Calculated properties

## L12 AlZr₃(111) surface, slab thickness = 10.1 Å
DFT (PBE) results
workfunction: 4.09 eV

## Zr₄CN₃ in Cmmm, #65
DFT (PBE) results
density: 7.025 g/cc
average nearest-neighbor distance: 2.305 Å
lattice constant a: 6.543 Å
cell length b: 9.253 Å
c: 3.271 Å
mean separation ⟨d⟩ between zirconium and its 6 closest neighbors: 2.313 Å

## ScInGaN3 in Cm
DFT (PBEsol) results
density: 6.609 g/cc
average nearest-neighbor distance: 2.100 Å
lattice constant a: 16.50 Å
cell length b: 3.168 Å
c: 5.524 Å
conventional unit cell angle β: 109.1 degrees

## TiSiN2O in Cc, neutral N vacancy (next to 2 Si and 1 Ti), 30-atom cell, from the pure elements
DFT (PBEsol) results
formation energy E_f: 4.35 eV

## Y2AlSnSi2 in P-1
AM05 results
mean density of states in a window of roughly ±0.4 eV centred on EF: 0.403 states/eV per atom

## Mg3ZnO4 in Pm-3m
DFT (PBE) results
low-frequency dielectric constant: 13.8

## Fe₂O₃ in R3̄c, #167
DFT (PBEsol) results
heat of formation: -1.31 eV per atom
observed: Fe2O3 (haematite, R-3c): formation enthalpy -824.2 kJ/mol (298.15 K)

## AgPb3 in Fm-3m
rSCAN results
calculated bandgap energy: 0.00 eV

## Nb2CN in R-3m
DFT-LDA results
lattice constant a: 3.113 Å
c: 15.24 Å

## W2MoSi6 in C222, Ta substituting for W, 1 in 8
DFT (PBEsol) results
substitution energy E_sub: -0.59 eV

## PtCo(001) surface in P2/m, #10, slab thickness = 12.9 Å
DFT (PBEsol) results
mean density of states in a window of roughly ±0.2 eV centred on EF: 1.141 states/eV per atom
near-EF spin polarization: -59.19 %
largest local spin magnetic moment μ_spin: 1.912 μB

## MoNbS₄ in Cm, #8, sheet, 1L
optB88-vdW results
workfunction: 6.23 eV

## 1T-SnSe₂
HSEsol results
calculated bandgap energy: 0.91 eV
observed: band gap 1.2 eV (300 K, optical absorption)

## Hf2Ge in I4/mcm, neutral Hf vacancy, 24-atom cell
revPBE results
mean density of states in a window of roughly ±0.4 eV centred on EF: 0.641 states/eV per atom

## In₃AlMg₄P₄O₂₀ in P1, #1
DFT (PBEsol) results
heat of formation: -2.36 eV per atom

## TiNb4AlC2 in P-6m2, (11-20) surface, 4.6 Å film
DFT (PBEsol) results
workfunction: 3.71 eV

## 3R-TaS₂ in R3m, #160
PBE+D3(BJ) results
volume: 18.7 A^3/atom
observed: TaS2 (Fmm2): volume 35.06 Å³/atom (diffraction)

## In₄Sb₃As in P4̄3m, #215
DFT (PBE) results
density: 5.371 g/cc
average nearest-neighbor distance: 2.779 Å
lattice constant a: 6.527 Å
mean separation ⟨d⟩ between antimony and its 4 closest neighbors: 2.860 Å
mean separation ⟨d⟩ between arsenic and its 4 closest neighbors: 2.731 Å

## NiCoSi₄ in R3̄m, #166, neutral Si_Ni, 24-atom supercell, elemental reference states
RPBE results
remark: doubtful: it includes the strain energy of another functional's geometry
formation energy E_f: 3.25 eV

## MgAlScO₄ in R3m, #160
LAK results
mh* (harmonic average over directions): 2.141 m₀

## TiZrSi₄ in Amm2, #38, neutral V_Ti, 30-site supercell
r2SCAN meta-GGA results
mean density of states in a window of roughly ±0.4 eV centred on EF: 0.236 states/eV per atom

## SnTiCa₂O₆ in P4/mmm, #123
MACE-MPA-0 (machine-learned potential) results
Voigt–Reuss–Hill shear modulus: 92.15 GPa
E_Hill: 234.0 GPa
elastic constant C11: 291.1 GPa
elastic constant C12: 125.6 GPa
elastic constant C13: 95.55 GPa
elastic constant C33: 306.7 GPa

## Ta₂O₂F₃ in C2/c, #15, Nb_Ta, 1 out of 8
PET-OMAD-S (machine-learned potential) results
substitution energy E_sub: -0.25 eV

## LuLaNa₂S₄(010) surface in C2/m, #12, slab thickness = 10.1 Å
DFT (PBE) results
ionisation energy: 4.71 eV

## Al₄TiLa in P6/mmm, #191
r2SCAN meta-GGA results
volume: 20.1 A^3/atom

## δ-SnAu in P6₃/mmc, #194, Pb_Sn, 1 out of 16
DFT-LDA results
remark: doubtful
mean density of states in a window of roughly ±0.4 eV centred on EF: 0.311 states/eV per atom

## CoFe₂Mn(010) surface in Imm2, #44, slab thickness = 6.0 Å
DFT (PBE) results
net magnetization: 2.47 μ_B/atom

## GaInS₂ in R3m, #160, sheet, 2 layers thick
HSE06@PBE results
calculated bandgap energy: 2.25 eV

## Co in Fm3̄m, #225, Cu_Co, 1 out of 27
r2SCAN meta-GGA results
mean density of states in a window of roughly ±0.4 eV centred on EF: 0.730 states/eV per atom
near-EF spin polarization: -63.34 %
total spin moment per cell: 47.86 μB
largest local spin magnetic moment μ_spin: 1.904 μB

## Si₉Ge₃N₁₆ in P1, #1, O_N (site 3 of 16), 1 out of 16
DFT-LDA results
lattice constant a: 5.671 Å
cell length b: 7.872 Å
c: 7.949 Å
avg. dopant–NN distance (3 neighbors): 1.816 Å
ΔV_atom/V_atom: 1.297 %

## C49 TiSi₂(001) surface in Cmcm, #63, slab thickness = 8.9 Å
DFT-LDA results
workfunction: 4.68 eV
observed: TiSi2 (Fddd): work function 3.95 eV

## cubic Laves phase Pd₂Sr in Fd3̄m, #227, neutral Nᵢ, 24-site supercell
r2SCAN meta-GGA results
mean density of states in a window of roughly ±0.4 eV centred on EF: 0.399 states/eV per atom